Computed values

* Li3Ba2AgTe4 (No. 164): r²SCAN+rVV10 mean atomic volume 30.9 Å^3/atom
* BePtBr6 (No. 72), (100)-oriented surface: r2SCAN VBM depth below vacuum 6.89 eV
* La3Ti4O12 (No. 204), (100)-oriented surface: r2SCAN (remark: on the La3O4 side of (100), next to La and O) kinetic barrier to dissociative adsorption of H2 gas with the r2SCAN meta-GGA 0.18 eV, activation barrier Ea for H2(ads) dissociation calculated with the r2SCAN functional 0.29 eV, r2SCAN transition-state energy for H2 dissociation 0.18 eV, EFS(H2 dissociation, adjacent fragments, r²SCAN) 0.03 eV
* Ag3In (No. 194): r2SCAN modulus of rigidity 22 GPa, modulus of elasticity 62 GPa [lab value: Ag3In (alloy, P63/mmc): Young's modulus 82.3 GPa (303 K, nanoindentation)]
* CuSO4 (No. 2): r²SCAN+U+rVV10 computed Eg 1.82 eV
* Ba6In2O (No. 12): r²SCAN+rVV10 ρ_calc 5.07 g/cc, signed distance to the hull of all other phases (positive above) 28 meV atom⁻¹, cohesive energy per atom 3.32 eV atom⁻¹, density of states at the Fermi level 0.76 per eV per atom
* CuZn2InO4 (No. 164): r2SCAN incompressibility 146 GPa
* Hf3H2Te2 (No. 142), (001)-oriented surface: r2SCAN work function φ 3.68 eV
* double perovskite La2NiIrO6: r²SCAN+U enthalpy of formation -2.49 eV atom⁻¹
* Y2BeB2O7 (No. 113), (221)-oriented surface: r2SCAN surface energy 1.47 J/m^2
* CaCu5-type ThNi5: r2SCAN mean E_vac for a set of vacancies 1.38 eV
* CsCl-type FeSi, dilute-limit Sb incorporation: r2SCAN solution energy of Sb 3.82 eV, heat of solution of antimony at its solubility limit 3.82 eV, volume change per Sb solute atom 11.3 Å3, heat of solution at saturation minus that from the element 0.00 eV